Relaxed structures from a DFT study of Mo on Bi's site in Bi2Te3 (R-3m)

They can include metastable forms and reference structures, such as a clean host or a free molecule. Learned potentials proposed many of the starting structures, and made any amorphous part.

A periodic cell (Bi19MoTe30, charge +3), relaxed in r2SCAN+rVV10 with forces of up to 0.13 eV/Å left:
50
Lattice="-10.9873 3.8061 0 -2.1975 6.3435 -10.4599 -2.1975 -8.8809 -10.4599" pbc="T T T"
Te -4.418 -2.514 -20.874
Bi -8.775 -0.155 -18.978
Bi -13.168 -0.002 -18.845
Te -13.201 2.542 -17.163
Te -6.619 -1.314 -17.118
Te -10.951 -1.244 -17.112
Te -8.775 -2.5 -14.264
Te -4.37 -2.448 -14.297
Te -8.776 5.104 -14.254
Te -13.17 -2.474 -14.245
Te -10.926 1.287 -14.213
Te -6.565 1.307 -14.242
Te -13.176 5.106 -14.243
Bi -13.241 0.038 -12.575
Bi -10.94 3.877 -12.553
Bi -10.976 -3.799 -12.49
Bi -6.59 -3.781 -12.546
Bi -8.804 -0.013 -12.524
Bi -4.406 0.037 -12.452
Bi -6.554 3.801 -12.541
Bi -13.16 7.579 -12.517
Te -8.775 -5.075 -10.483
Te -10.995 -1.255 -10.449
Te -4.39 2.548 -10.437
Te -8.764 2.57 -10.41
Te -11.018 6.319 -10.421
Te -6.605 6.321 -10.415
Te -4.394 -4.834 -10.303
Te -6.362 -1.403 -10.288
Te -2.466 -1.379 -10.178
Bi -2.246 -6.482 -8.5
Bi -8.88 -2.45 -8.513
Bi -10.94 1.37 -8.469
Mo -4.369 -2.604 -8.371
Bi -6.625 1.239 -8.423
Bi -2.204 1.259 -8.355
Bi -4.399 5.009 -8.332
Bi -8.783 5.063 -8.319
Te -6.347 -3.692 -7.043
Te -2.445 -3.647 -6.947
Te -4.44 -0.311 -6.845
Te -8.846 -0.025 -6.683
Te -6.602 3.714 -6.618
Te -11.007 3.774 -6.605
Te -2.191 3.771 -6.615
Te -2.178 -1.217 -3.83
Te -8.772 2.573 -3.778
Te -4.381 2.55 -3.822
Bi -2.204 1.293 -2.1
Bi -6.598 1.321 -2.02

A periodic cell (Bi19MoTe30, charge +1, atomic moments summing to 2 μB), relaxed in r2SCAN+rVV10 with forces of up to 0.18 eV/Å left:
50
Lattice="-10.9873 3.8061 0 -2.1975 6.3435 -10.4599 -2.1975 -8.8809 -10.4599" pbc="T T T"
Te -4.411 -2.517 -20.902
Bi -8.77 -0.038 -18.895
Bi -13.172 0.006 -18.847
Te -10.98 -1.262 -17.103
Te -6.602 -1.305 -17.119
Te -13.187 2.532 -17.126
Te -8.77 -2.5 -14.264
Te -4.362 -2.478 -14.27
Te -6.581 1.318 -14.256
Te -13.181 -2.505 -14.245
Te -10.946 1.294 -14.207
Te -13.179 5.115 -14.237
Te -8.798 5.092 -14.236
Bi -6.579 -3.804 -12.553
Bi -10.985 -3.793 -12.492
Bi -13.186 0.002 -12.517
Bi -8.807 0.014 -12.53
Bi -4.403 0.022 -12.486
Bi -6.596 3.801 -12.494
Bi -10.972 3.878 -12.506
Bi -13.19 7.617 -12.509
Te -8.779 -5.075 -10.475
Te -10.984 -1.269 -10.471
Te -4.401 2.535 -10.44
Te -8.777 2.553 -10.429
Te -10.992 6.348 -10.438
Te -6.596 6.344 -10.44
Te -4.403 -4.894 -10.345
Te -6.404 -1.395 -10.334
Te -2.361 -1.323 -10.3
Mo -4.4 -2.542 -8.56
Bi -2.204 -6.389 -8.455
Bi -8.774 -2.515 -8.412
Bi -6.624 1.234 -8.399
Bi -2.204 1.248 -8.381
Bi -11.021 1.29 -8.416
Bi -4.388 5.04 -8.366
Bi -8.776 5.068 -8.362
Te -6.36 -3.698 -6.934
Te -2.461 -3.697 -6.932
Te -4.424 -0.291 -6.862
Te -8.838 -0.043 -6.64
Te -6.595 3.727 -6.633
Te -11.004 3.768 -6.635
Te -2.2 3.78 -6.629
Te -2.204 -1.232 -3.817
Te -4.374 2.541 -3.835
Te -8.777 2.57 -3.783
Bi -2.217 1.271 -2.075
Bi -6.589 1.309 -2.024

A periodic cell (Bi19MoTe30, charge -1, atomic moments summing to 1.9 μB), relaxed in r2SCAN+rVV10 with forces of up to 0.16 eV/Å left:
50
Lattice="-10.9873 3.8061 0 -2.1975 6.3435 -10.4599 -2.1975 -8.8809 -10.4599" pbc="T T T"
Bi -13.183 0.009 -18.85
Bi -8.76 -0.012 -18.907
Te -10.979 -1.258 -17.118
Te -6.602 -1.298 -17.134
Te -13.188 2.535 -17.132
Te -13.156 -2.472 -14.255
Te -8.768 -2.481 -14.262
Te -4.364 -2.481 -14.261
Te -6.561 1.32 -14.252
Te -10.915 1.312 -14.218
Te -13.16 5.119 -14.218
Te -8.815 5.075 -14.211
Bi -10.992 -3.778 -12.503
Bi -6.59 -3.804 -12.536
Bi -13.161 0.018 -12.518
Bi -8.784 0.035 -12.546
Bi -4.385 0.021 -12.5
Bi -10.988 3.849 -12.465
Bi -6.619 3.807 -12.456
Bi -13.199 7.652 -12.484
Te -2.208 -8.87 -10.463
Te -8.793 -5.081 -10.477
Te -10.977 -1.252 -10.481
Te -6.577 6.335 -10.469
Te -4.397 -4.913 -10.394
Te -6.425 -1.376 -10.363
Te -8.786 2.549 -10.419
Te -4.405 2.528 -10.435
Te -11.003 6.353 -10.421
Te -2.36 -1.325 -10.29
Mo -4.415 -2.573 -8.638
Bi -2.196 -6.326 -8.427
Bi -8.758 -2.538 -8.429
Bi -6.6 1.203 -8.375
Bi -2.218 1.244 -8.361
Bi -11.025 1.278 -8.384
Bi -4.392 5.044 -8.379
Bi -8.773 5.076 -8.383
Te -6.348 -3.717 -6.955
Te -2.488 -3.686 -6.92
Te -4.425 -0.359 -6.871
Te -8.839 -0.063 -6.643
Te -6.602 3.74 -6.635
Te -11.005 3.771 -6.637
Te -2.223 3.768 -6.624
Te -2.201 -1.218 -3.794
Te -4.384 2.536 -3.815
Te -8.772 2.575 -3.781
Bi -2.213 1.269 -2.063
Bi -6.613 1.274 -2.005

A periodic cell (Bi19MoTe30, charge -3), relaxed in r2SCAN+rVV10 with forces of up to 0.39 eV/Å left:
50
Lattice="-10.9873 3.8061 0 -2.1975 6.3435 -10.4599 -2.1975 -8.8809 -10.4599" pbc="T T T"
Bi -13.204 -0.008 -18.867
Bi -8.785 -0.026 -18.891
Te -11.001 -1.272 -17.128
Te -6.591 -1.287 -17.147
Te -13.183 2.512 -17.1
Te -13.162 -2.446 -14.26
Te -8.75 -2.441 -14.258
Te -6.54 1.329 -14.274
Te -4.373 -2.491 -14.245
Te -10.932 1.273 -14.185
Te -8.857 5.04 -14.233
Te -13.165 5.125 -14.217
Bi -10.993 -3.767 -12.517
Bi -6.568 -3.82 -12.497
Bi -13.165 0.022 -12.454
Bi -8.739 0.009 -12.513
Bi -4.381 0.007 -12.486
Bi -10.992 3.781 -12.473
Bi -13.241 7.653 -12.505
Bi -6.655 3.793 -12.45
Te -8.807 -5.093 -10.489
Te -10.965 -1.244 -10.494
Te -4.425 2.533 -10.45
Te -6.596 6.323 -10.494
Te -8.811 2.558 -10.418
Te -11.032 6.364 -10.432
Te -4.413 -4.895 -10.347
Te -6.416 -1.39 -10.331
Te -2.414 -1.324 -10.232
Mo -4.398 -2.603 -8.517
Bi -2.14 -6.319 -8.359
Bi -8.762 -2.56 -8.391
Bi -11.034 1.253 -8.351
Bi -4.395 5.045 -8.412
Bi -8.81 5.067 -8.41
Bi -6.599 1.221 -8.324
Bi -2.247 1.253 -8.331
Te -6.318 -3.731 -6.982
Te -2.557 -3.665 -6.917
Te -4.447 -0.496 -6.9
Te -8.84 -0.074 -6.625
Te -11.033 3.772 -6.631
Te -6.601 3.754 -6.637
Te -2.253 3.774 -6.618
Te -2.255 -1.187 -3.806
Te -4.383 2.532 -3.805
Te -8.775 2.599 -3.804
Bi -6.659 1.249 -2.02
Bi -2.231 1.292 -2.048
Te -10.985 3.81 -0.031

A periodic cell (Bi19MoTe30, charge -2, atomic moments summing to 1.2 μB), relaxed in r2SCAN+rVV10 with forces of up to 0.10 eV/Å left:
50
Lattice="-10.9873 3.8061 0 -2.1975 6.3435 -10.4599 -2.1975 -8.8809 -10.4599" pbc="T T T"
Bi -13.179 -0.008 -18.862
Bi -8.741 -0.016 -18.914
Te -10.969 -1.26 -17.148
Te -6.592 -1.307 -17.13
Te -13.178 2.515 -17.143
Te -13.13 -2.455 -14.254
Te -4.346 -2.492 -14.266
Te -8.764 -2.471 -14.246
Te -10.901 1.295 -14.217
Te -6.554 1.316 -14.245
Te -13.171 5.146 -14.22
Te -8.85 5.065 -14.195
Bi -10.982 -3.774 -12.503
Bi -6.573 -3.818 -12.526
Bi -13.169 0.022 -12.507
Bi -8.787 0.026 -12.533
Bi -4.379 0.016 -12.509
Bi -11.016 3.815 -12.478
Bi -6.637 3.802 -12.459
Bi -13.213 7.675 -12.489
Te -2.2 -8.867 -10.462
Te -8.782 -5.088 -10.474
Te -10.972 -1.255 -10.471
Te -6.574 6.338 -10.479
Te -4.387 -4.912 -10.394
Te -6.426 -1.375 -10.366
Te -4.414 2.524 -10.447
Te -8.803 2.559 -10.429
Te -11.025 6.343 -10.432
Te -2.36 -1.319 -10.286
Mo -4.403 -2.571 -8.606
Bi -2.168 -6.319 -8.37
Bi -8.747 -2.53 -8.424
Bi -2.234 1.232 -8.362
Bi -11.033 1.294 -8.391
Bi -4.378 5.041 -8.388
Bi -8.785 5.085 -8.402
Bi -6.592 1.228 -8.347
Te -6.368 -3.738 -6.978
Te -2.483 -3.655 -6.91
Te -4.425 -0.4 -6.876
Te -6.61 3.756 -6.65
Te -8.838 -0.054 -6.649
Te -2.224 3.744 -6.633
Te -11.007 3.781 -6.643
Te -2.213 -1.186 -3.776
Te -4.38 2.532 -3.804
Te -8.777 2.58 -3.79
Bi -2.214 1.284 -2.063
Bi -6.639 1.266 -2.012

A periodic cell (Bi19MoTe30, atomic moments summing to 2.6 μB), relaxed in r2SCAN+rVV10 with forces of up to 0.11 eV/Å left:
50
Lattice="-10.9873 3.8061 0 -2.1975 6.3435 -10.4599 -2.1975 -8.8809 -10.4599" pbc="T T T"
Bi -8.777 -0.013 -18.887
Bi -13.184 0.012 -18.844
Te -10.987 -1.265 -17.108
Te -6.605 -1.294 -17.12
Te -13.186 2.534 -17.125
Te -8.768 -2.489 -14.261
Te -4.358 -2.482 -14.27
Te -6.574 1.325 -14.261
Te -13.177 -2.506 -14.242
Te -10.952 1.299 -14.207
Te -13.172 5.119 -14.231
Te -8.801 5.085 -14.23
Bi -10.981 -3.796 -12.495
Bi -6.576 -3.793 -12.538
Bi -13.177 -0.002 -12.511
Bi -8.801 0.027 -12.538
Bi -4.4 0.024 -12.497
Bi -6.6 3.81 -12.478
Bi -10.968 3.873 -12.49
Bi -13.187 7.635 -12.484
Te -2.21 -8.873 -10.456
Te -8.785 -5.08 -10.477
Te -10.98 -1.262 -10.477
Te -4.407 -4.915 -10.371
Te -6.428 -1.374 -10.36
Te -4.403 2.531 -10.44
Te -8.787 2.553 -10.432
Te -10.989 6.348 -10.433
Te -6.594 6.333 -10.445
Te -2.356 -1.325 -10.315
Mo -4.4 -2.553 -8.63
Bi -2.204 -6.337 -8.428
Bi -8.761 -2.531 -8.421
Bi -6.601 1.223 -8.387
Bi -2.219 1.236 -8.376
Bi -11.03 1.273 -8.406
Bi -8.786 5.058 -8.37
Bi -4.393 5.05 -8.373
Te -6.365 -3.705 -6.936
Te -2.45 -3.692 -6.904
Te -4.416 -0.302 -6.859
Te -8.838 -0.054 -6.648
Te -6.597 3.738 -6.631
Te -11.013 3.765 -6.631
Te -2.211 3.773 -6.634
Te -2.193 -1.236 -3.8
Te -4.377 2.541 -3.823
Te -8.769 2.568 -3.783
Bi -2.209 1.259 -2.072
Bi -6.587 1.295 -2.025

A periodic cell (Bi19MoTe30, charge +2, atomic moments summing to 1.2 μB), relaxed in r2SCAN+rVV10 with forces of up to 0.23 eV/Å left:
50
Lattice="-10.9873 3.8061 0 -2.1975 6.3435 -10.4599 -2.1975 -8.8809 -10.4599" pbc="T T T"
Te -4.414 -2.515 -20.896
Bi -8.759 -0.091 -18.934
Bi -13.157 0.012 -18.857
Te -10.958 -1.255 -17.117
Te -6.6 -1.318 -17.122
Te -13.188 2.525 -17.125
Te -8.772 -2.503 -14.257
Te -4.359 -2.476 -14.281
Te -13.183 5.113 -14.258
Te -13.169 -2.485 -14.243
Te -10.94 1.284 -14.227
Te -6.577 1.309 -14.248
Te -8.782 5.103 -14.247
Bi -6.57 -3.793 -12.552
Bi -10.956 3.876 -12.564
Bi -10.975 -3.791 -12.479
Bi -13.193 -0.003 -12.532
Bi -8.817 0.004 -12.524
Bi -4.41 0.031 -12.48
Bi -6.589 3.788 -12.501
Bi -13.187 7.606 -12.522
Te -8.776 -5.075 -10.475
Te -10.984 -1.261 -10.46
Te -4.402 2.532 -10.442
Te -8.785 2.56 -10.428
Te -11.015 6.328 -10.428
Te -6.596 6.345 -10.428
Te -4.394 -4.882 -10.344
Te -6.396 -1.394 -10.318
Te -2.416 -1.355 -10.225
Bi -2.208 -6.409 -8.465
Mo -4.388 -2.497 -8.515
Bi -8.786 -2.505 -8.414
Bi -11.016 1.285 -8.393
Bi -6.646 1.255 -8.423
Bi -2.199 1.27 -8.363
Bi -4.391 5.036 -8.365
Bi -8.79 5.053 -8.352
Te -6.332 -3.709 -6.973
Te -2.472 -3.685 -6.924
Te -4.435 -0.281 -6.857
Te -8.836 -0.041 -6.635
Te -6.599 3.729 -6.635
Te -11.008 3.773 -6.617
Te -2.189 3.776 -6.634
Te -2.205 -1.232 -3.826
Te -4.385 2.543 -3.827
Te -8.776 2.575 -3.778
Bi -2.211 1.275 -2.086
Bi -6.596 1.326 -2.018

A periodic cell (Bi37MoTe57, charge +3), relaxed in r2SCAN+rVV10 with forces of up to 0.14 eV/Å left:
95
Lattice="-4.3949 10.1496 -10.4599 -15.3822 3.8061 0 -4.3949 12.687 10.4599" pbc="T T T"
Bi -17.602 12.667 -8.451
Bi -13.236 12.652 -8.453
Bi -8.824 12.629 -8.425
Te -15.391 11.389 -6.755
Te -17.58 15.207 -6.754
Te -13.18 15.198 -6.768
Te -8.782 15.183 -6.758
Te -4.401 7.608 -6.742
Te -11.014 11.395 -6.732
Te -6.597 11.389 -6.736
Te -4.415 10.15 -3.755
Te -17.585 10.159 -3.759
Te -13.201 17.767 -3.801
Te -8.796 17.786 -3.794
Te -10.987 6.36 -3.745
Te -6.594 6.368 -3.742
Te -13.172 10.146 -3.745
Te -8.78 10.157 -3.727
Te -15.382 13.953 -3.738
Te -10.965 13.952 -3.713
Te -6.588 13.956 -3.74
Te -17.597 17.762 -3.744
Bi -13.181 5.094 -2.071
Bi -4.395 5.07 -2.074
Bi -15.367 8.895 -2.058
Bi -17.591 12.687 -2.072
Bi -8.795 12.709 -2.063
Bi -19.787 16.492 -2.051
Bi -15.408 16.498 -2.06
Bi -10.965 16.555 -2.084
Bi -13.147 20.321 -2.071
Bi -8.741 20.313 -2.06
Bi -8.795 5.091 -2.035
Bi -10.967 8.871 -2.026
Bi -6.594 8.885 -2.05
Bi -13.196 12.654 -2.04
Bi -6.565 16.514 -2.05
Bi -17.596 20.324 -2.044
Te -10.995 3.813 -0.023
Te -2.209 3.808 -0.004
Te -6.587 3.853 0.016
Te -13.193 7.6 -0.026
Te -8.787 7.624 0.001
Te -15.388 11.407 -0.038
Te -10.955 11.413 0.024
Te -13.178 15.204 0.008
Te -8.803 15.21 0.003
Te -19.799 19.038 -0.044
Te -15.387 19.041 -0.013
Te -11.003 19.026 -0.023
Te -21.996 22.836 -0.032
Te -17.597 22.843 -0.033
Te -13.2 22.834 -0.022
Te -17.778 15.107 0.127
Te -4.418 7.921 0.184
Te -6.353 11.261 0.194
Bi -17.651 10.032 1.917
Bi -15.318 14.03 1.931
Bi -17.504 17.785 1.925
Bi -15.403 6.307 2.027
Bi -11.021 6.333 1.997
Bi -6.609 6.265 1.991
Mo -4.429 10.123 1.974
Bi -13.246 10.151 2
Bi -8.859 10.157 2.007
Bi -6.683 13.958 1.956
Bi -13.159 17.785 2.037
Bi -8.81 17.772 2.025
Bi -19.805 21.539 2.004
Bi -15.395 21.575 2.025
Bi -11.003 21.558 2.016
Bi -11.008 13.961 2.064
Te -17.87 12.846 3.382
Te -19.775 16.208 3.384
Te -6.339 9.029 3.513
Te -15.446 8.891 3.671
Te -11.012 8.887 3.702
Te -13.241 12.686 3.708
Te -8.795 12.693 3.73
Te -15.384 16.504 3.692
Te -10.993 16.508 3.744
Te -6.609 16.456 3.693
Te -17.601 20.256 3.685
Te -13.196 20.299 3.721
Te -15.395 11.432 6.712
Te -10.99 11.442 6.711
Te -6.58 11.425 6.655
Te -17.608 15.222 6.665
Te -13.19 15.253 6.713
Te -8.806 15.28 6.741
Te -19.789 19.031 6.688
Bi -11.004 13.934 8.417
Bi -6.554 13.923 8.363
Bi -15.376 13.982 8.393
Te -4.41 12.69 10.434

A periodic cell (Bi37MoTe57, charge +1, atomic moments summing to 1.9 μB), relaxed in r2SCAN+rVV10:
95
Lattice="-4.3949 10.1496 -10.4599 -15.3822 3.8061 0 -4.3949 12.687 10.4599" pbc="T T T"
Bi -17.599 12.678 -8.436
Bi -13.213 12.67 -8.442
Bi -8.801 12.664 -8.436
Te -13.169 15.21 -6.754
Te -4.396 7.604 -6.736
Te -15.387 11.405 -6.743
Te -10.994 11.405 -6.742
Te -6.593 11.405 -6.735
Te -17.576 15.22 -6.746
Te -8.781 15.201 -6.734
Te -13.182 17.757 -3.776
Te -10.982 6.356 -3.719
Te -6.586 6.358 -3.715
Te -13.167 10.148 -3.715
Te -17.579 10.158 -3.72
Te -8.779 10.163 -3.713
Te -4.404 10.154 -3.726
Te -10.955 13.95 -3.697
Te -15.368 13.956 -3.716
Te -6.584 13.964 -3.717
Te -17.584 17.768 -3.709
Te -8.787 17.782 -3.739
Bi -13.175 5.08 -2.039
Bi -8.779 5.09 -2.013
Bi -4.382 5.079 -2.026
Bi -15.357 8.881 -2.029
Bi -10.96 8.879 -2.007
Bi -6.585 8.89 -2.026
Bi -17.566 12.686 -2.045
Bi -13.177 12.673 -2
Bi -8.789 12.709 -2.038
Bi -19.775 16.503 -2.032
Bi -15.37 16.503 -2.031
Bi -10.959 16.52 -2.018
Bi -6.575 16.514 -2.018
Bi -17.577 20.321 -2.02
Bi -13.162 20.311 -2.046
Bi -8.773 20.318 -2.036
Te -0.009 0.009 0
Te -10.99 3.811 0.001
Te -6.586 3.826 0.009
Te -2.201 3.811 -0.003
Te -13.184 7.608 -0.003
Te -8.775 7.617 0.011
Te -15.38 11.412 -0.016
Te -10.96 11.415 0.016
Te -13.177 15.214 0.008
Te -8.795 15.214 0.009
Te -19.788 19.036 -0.01
Te -15.392 19.043 -0.006
Te -10.995 19.029 0.006
Te -21.989 22.836 -0.003
Te -17.587 22.839 -0.005
Te -13.192 22.828 -0.004
Te -4.397 7.828 0.134
Te -6.409 11.306 0.145
Te -17.758 15.124 0.114
Mo -4.434 10.128 1.829
Bi -15.404 6.342 2.029
Bi -11.003 6.337 2.011
Bi -6.582 6.312 2.02
Bi -13.222 10.146 2.02
Bi -17.621 10.152 2.01
Bi -8.804 10.16 2.037
Bi -6.605 13.93 2.024
Bi -15.401 13.977 2.006
Bi -11.009 13.954 2.047
Bi -17.578 17.749 2.002
Bi -8.801 17.748 2.034
Bi -13.196 17.769 2.038
Bi -19.805 21.547 2.024
Bi -15.404 21.561 2.03
Bi -11.003 21.559 2.026
Te -6.354 9.001 3.508
Te -17.836 12.834 3.455
Te -19.771 16.202 3.46
Te -15.406 8.897 3.715
Te -10.993 8.889 3.71
Te -13.231 12.684 3.72
Te -8.792 12.687 3.739
Te -15.393 16.488 3.723
Te -11.001 16.498 3.736
Te -6.588 16.471 3.732
Te -17.599 20.267 3.718
Te -13.193 20.295 3.73
Te -15.395 11.436 6.741
Te -10.988 11.441 6.735
Te -6.586 11.446 6.716
Te -17.593 15.228 6.721
Te -13.191 15.238 6.745
Te -19.779 19.024 6.721
Te -8.797 15.282 6.763
Bi -15.38 13.973 8.43
Bi -10.992 13.954 8.446
Bi -6.564 13.975 8.44

A periodic cell (Bi37MoTe57, atomic moments summing to 2.6 μB), relaxed in r2SCAN+rVV10:
95
Lattice="-4.3949 10.1496 -10.4599 -15.3822 3.8061 0 -4.3949 12.687 10.4599" pbc="T T T"
Bi -17.595 12.678 -8.436
Bi -13.198 12.682 -8.441
Bi -8.803 12.68 -8.44
Te -13.17 15.223 -6.755
Te -4.398 7.6 -6.739
Te -15.383 11.412 -6.74
Te -10.989 11.411 -6.742
Te -6.596 11.408 -6.743
Te -17.58 15.217 -6.741
Te -8.784 15.218 -6.74
Te -13.187 17.754 -3.763
Te -10.988 6.353 -3.73
Te -6.588 6.356 -3.718
Te -17.586 10.16 -3.724
Te -13.179 10.162 -3.727
Te -8.782 10.163 -3.72
Te -4.394 10.165 -3.736
Te -10.951 13.948 -3.696
Te -15.376 13.966 -3.714
Te -6.593 13.966 -3.721
Te -17.579 17.766 -3.712
Te -8.789 17.771 -3.722
Bi -13.182 5.076 -2.04
Bi -8.784 5.084 -2.025
Bi -4.385 5.097 -2.014
Bi -15.366 8.882 -2.037
Bi -10.974 8.885 -2.025
Bi -6.577 8.895 -2.031
Bi -17.565 12.691 -2.04
Bi -13.17 12.684 -2.007
Bi -8.774 12.694 -2.022
Bi -19.775 16.508 -2.035
Bi -15.377 16.497 -2.01
Bi -10.97 16.507 -2.011
Bi -6.584 16.507 -2.016
Bi -17.578 20.314 -2.023
Bi -13.179 20.301 -2.029
Bi -8.788 20.311 -2.032
Te -0.005 0.005 0.001
Te -10.99 3.805 -0.005
Te -6.593 3.816 -0.004
Te -2.198 3.813 -0.006
Te -13.186 7.61 -0.01
Te -8.785 7.614 -0.004
Te -15.382 11.413 -0.016
Te -10.974 11.415 0
Te -13.181 15.217 0.005
Te -8.794 15.212 0.008
Te -19.781 19.031 0
Te -15.393 19.035 0.005
Te -10.99 19.025 0.006
Te -21.983 22.835 0
Te -17.586 22.834 0
Te -13.196 22.827 0
Te -4.399 7.793 0.1
Te -6.44 11.321 0.107
Te -17.725 15.142 0.097
Mo -4.403 10.141 1.783
Bi -15.397 6.343 2.027
Bi -10.996 6.336 2.018
Bi -6.585 6.355 2.023
Bi -13.197 10.142 2.021
Bi -8.774 10.141 2.03
Bi -17.61 10.165 2.011
Bi -15.423 13.942 2.029
Bi -11.008 13.937 2.042
Bi -6.592 13.915 2.033
Bi -17.613 17.735 2.037
Bi -13.211 17.745 2.03
Bi -8.8 17.739 2.033
Bi -19.796 21.552 2.03
Bi -15.407 21.551 2.036
Bi -11.006 21.554 2.023
Te -6.358 9.003 3.523
Te -17.831 12.818 3.479
Te -19.783 16.194 3.491
Te -15.398 8.897 3.712
Te -10.979 8.874 3.709
Te -13.211 12.666 3.729
Te -8.788 12.673 3.735
Te -15.397 16.473 3.728
Te -10.998 16.482 3.728
Te -6.585 16.461 3.733
Te -17.599 20.279 3.738
Te -13.191 20.283 3.726
Te -15.396 11.429 6.738
Te -10.987 11.432 6.737
Te -6.605 11.437 6.734
Te -17.593 15.225 6.723
Te -13.191 15.232 6.738
Te -19.789 19.02 6.722
Te -8.797 15.278 6.765
Bi -15.386 13.966 8.428
Bi -10.99 13.966 8.446
Bi -6.582 13.966 8.445

A periodic cell (Bi37MoTe57, charge +3), relaxed in r2SCAN+rVV10:
95
Lattice="-4.3949 10.1496 -10.4599 -15.3822 3.8061 0 -4.3949 12.687 10.4599" pbc="T T T"
Bi -8.809 12.639 -8.413
Bi -17.589 12.678 -8.436
Bi -13.223 12.669 -8.428
Te -4.401 7.615 -6.712
Te -15.401 11.405 -6.713
Te -11.011 11.402 -6.706
Te -6.596 11.404 -6.705
Te -17.58 15.219 -6.713
Te -13.171 15.232 -6.724
Te -8.798 15.202 -6.724
Te -10.99 6.344 -3.783
Te -6.597 6.365 -3.758
Te -13.178 10.14 -3.778
Te -8.783 10.146 -3.759
Te -4.402 10.143 -3.789
Te -17.583 10.159 -3.774
Te -15.391 13.948 -3.773
Te -10.956 13.933 -3.752
Te -6.587 13.939 -3.768
Te -17.593 17.744 -3.776
Te -13.218 17.743 -3.77
Te -8.792 17.788 -3.833
Bi -13.189 5.082 -2.082
Bi -4.402 5.067 -2.082
Bi -15.375 8.883 -2.069
Bi -6.6 8.889 -2.058
Bi -17.603 12.691 -2.073
Bi -13.217 12.664 -2.055
Bi -8.797 12.694 -2.069
Bi -19.788 16.478 -2.06
Bi -15.407 16.493 -2.071
Bi -10.959 16.543 -2.106
Bi -6.573 16.505 -2.07
Bi -17.606 20.311 -2.067
Bi -13.16 20.328 -2.089
Bi -8.75 20.305 -2.073
Bi -8.811 5.083 -2.047
Bi -10.987 8.861 -2.043
Te -10.993 3.808 -0.017
Te -6.594 3.834 0.014
Te -2.211 3.819 0.006
Te -13.191 7.599 -0.019
Te -8.789 7.621 -0.003
Te -15.381 11.405 -0.031
Te -10.975 11.414 0.017
Te -13.196 15.218 -0.002
Te -8.801 15.208 0.006
Te -19.8 19.039 -0.046
Te -15.399 19.027 -0.027
Te -10.999 19.025 -0.029
Te -21.992 22.835 -0.034
Te -17.6 22.848 -0.034
Te -13.201 22.834 -0.021
Te -17.791 15.102 0.145
Te -4.403 7.895 0.187
Te -6.364 11.285 0.185
Bi -15.337 14.021 1.947
Bi -15.387 6.316 2.037
Bi -11.005 6.341 2.014
Bi -6.594 6.263 1.975
Bi -17.626 10.062 1.962
Mo -4.428 10.119 1.992
Bi -13.228 10.154 2.025
Bi -8.854 10.185 1.983
Bi -6.664 13.961 1.971
Bi -17.518 17.776 1.95
Bi -13.156 17.794 2.041
Bi -8.796 17.776 2.032
Bi -19.792 21.548 2.021
Bi -15.389 21.573 2.031
Bi -10.99 21.569 2.03
Bi -11.01 13.973 2.063
Te -17.856 12.853 3.432
Te -19.776 16.195 3.428
Te -6.336 9.036 3.469
Te -15.429 8.887 3.727
Te -10.986 8.896 3.733
Te -13.24 12.704 3.736
Te -8.803 12.699 3.747
Te -15.387 16.505 3.716
Te -6.6 16.467 3.728
Te -17.598 20.268 3.72
Te -10.994 16.519 3.764
Te -13.196 20.316 3.752
Te -6.574 11.408 6.629
Te -17.604 15.217 6.631
Te -15.402 11.427 6.66
Te -10.995 11.43 6.668
Te -13.191 15.243 6.683
Te -8.8 15.266 6.706
Te -19.784 19.017 6.66
Bi -11.014 13.928 8.398
Bi -6.563 13.924 8.36
Bi -15.39 13.97 8.376
Te -4.41 12.691 10.434
